First-principles data

Re3P (space group I-42m); PBE; total magnetic moment per atom: 0.0 Bohr magnetons per atom
AgCo8S8 (space group Fm-3m); r²SCAN; enthalpy of formation: -0.4 eV per atom
TlTeO3F3 (space group R3); HSE06; calculated E_g: 2.4 eV
cubic perovskite BaLiF3; G0W0 from r2SCAN; calculated minimum direct gap minus fundamental gap from G0W0, excluding exciton binding: 0.00 eV
Al3P3N8 (space group R-3m); PBE; total magnetic moment per atom: 0.0 Bohr magnetons per atom
Ti5NiN3 (space group P4/mmm); r²SCAN; B_0: 208 GPa
KCdAu3C6N6 (space group P312); r²SCAN; mean atomic volume: 20 Å^3/atom; vs lab value: volume = 19.53 Å³/atom (205 K, diffraction)
TbNiPtGe (space group Pna21); PBE (remark: 4f moments left out); total magnetic moment per atom: 0.0 Bohr magnetons per atom
ZnWN2 (space group P63/mmc); r²SCAN; density: 11.71 g/cm3; energy above the convex hull of competing phases: 35 meV/atom; cohesive energy: 5.17 eV per atom
BeCo2Si (space group P21); r²SCAN; density: 6.53 g/cm3; cohesive energy: 4.79 eV per atom; total density of states (TDOS) at E_F: 0.638 per eV per atom
gamma′-AlCo3; r²SCAN; mean atomic volume: 12 Å^3/atom
Al6NbTi (space group P4/mmm); r²SCAN; mean atomic volume: 16 Å^3/atom
Al2TlTeBr5 (space group P1); HSEsol; calculated E_g: 4.4 eV
TlPbCl3 (space group Cmcm); r2SCAN+rVV10; density: 5.74 g/cm3; energy above the convex hull of competing phases: 32 meV/atom; cohesive energy: 3.22 eV per atom
rhombohedral Al4C3 (space group R-3m); r²SCAN; total magnetic moment per atom: 0.0 Bohr magnetons per atom
Be2Co (space group P6422); r²SCAN; total magnetic moment per atom: 0.1 Bohr magnetons per atom